Calculated properties

ordered SnS0.75Te0.25 in Amm2, +0.8% biaxial strain in the (100) plane by SevenNet-0 (machine-learned potential) -> volume per atom 28.3 A^3/atom
Se8 Sn1 Tl4 in R3m, -2.25% uniaxial strain along [0001] by GGA-PBEsol -> volume per atom 28.5 A^3/atom
zirconium(IV) telluride in R-3m by r²SCAN+rVV10 -> volume per atom 32.2 A^3/atom
C10H6Se2 in P-1 by PET-OMat-S+D3(BJ) (machine-learned potential) -> volume per atom 11.8 A^3/atom [experiment: volume 12.25 Å³/atom (298 K, diffraction)]
Co2 Fe9 Pd1 in P4/mmm by DFT-LDA -> volume per atom 11.0 A^3/atom
Ba2CoAgN in P4/mmm by BEEF-vdW -> volume per atom 24.6 A^3/atom
C3H9ClSi in P21/m by r²SCAN+D3(BJ) -> volume per atom 10.8 A^3/atom [experiment: volume 11.72 Å³/atom (157 K, diffraction)]
cubic germanium(II) telluride in Fm-3m by r²SCAN+SOC -> volume per atom 26.7 A^3/atom [experiment: volume 27.16 Å³/atom (diffraction)]
PtCoCu6 in P4/mmm, +2.4% biaxial strain in the (001) plane by GGA-PBEsol -> volume per atom 11.9 A^3/atom
Mg1 Se3 Sr2 in P-3m1 by r²SCAN -> volume per atom 27.2 A^3/atom
O8 Sb2 Sr3 in R-3m by GGA-PBEsol -> volume per atom 15.7 A^3/atom
As2 In7 N3 Sb2 in P1 by r²SCAN -> volume per atom 23.3 A^3/atom
Hg1 In1 Sb1 in C2/m by TM -> volume per atom 25.7 A^3/atom
Cl6 Cs1 Ta1 Tl1 in P3m1, +3% biaxial strain in the (0001) plane by MACE-MPA-0 (machine-learned potential) (remark: doubtful: it relaxed to a cell whose proportions differ from the given one's by over 8%) -> volume per atom 34.8 A^3/atom
stillwellite-type strontium borophosphate by GGA-PBEsol -> volume per atom 11.6 A^3/atom [experiment: volume 11.54 Å³/atom (diffraction)]
Fe1 Ti4 Zn1 in P4/mmm by MACE-MPA-0 (machine-learned potential) -> volume per atom 15.5 A^3/atom
C7H6ClN3O4S2 in P1, +0.5% biaxial strain in the (001) plane by HSE06+D3 -> volume per atom 11.4 A^3/atom [experiment: unstrained C7H6ClN3O4S2 (P1): volume 11.34 Å³/atom (130 K, diffraction)]
CsRbNiI5 in Imm2 by PET-OMat-S (machine-learned potential) -> volume per atom 45.7 A^3/atom
Mn6Ga2C in Fm-3m by PET-OMat-S (machine-learned potential) -> volume per atom 11.4 A^3/atom
Cu2 Ni3 Sn2 in C2/m, +1.5% biaxial strain in the (001) plane by GGA-PBEsol -> volume per atom 15.6 A^3/atom
Cr2 N4 Nb1 W1 in P3m1, +0.8% biaxial strain in the (0001) plane by GGA-PBEsol -> volume per atom 11.1 A^3/atom
F4 K1 Sb1 in C2 by SevenNet-0 (machine-learned potential) -> volume per atom 19.1 A^3/atom [experiment: F4 K1 Sb1 (Pmmn): volume 17.86 Å³/atom (diffraction)]
Ca3 O4 Pb1 in Pm-3m by SevenNet-l3i5 (machine-learned potential) -> volume per atom 15.2 A^3/atom
Ag2 Ba1 Ge1 S1 Se3 in Cm by MACE-MPA-0 (machine-learned potential) -> volume per atom 26.6 A^3/atom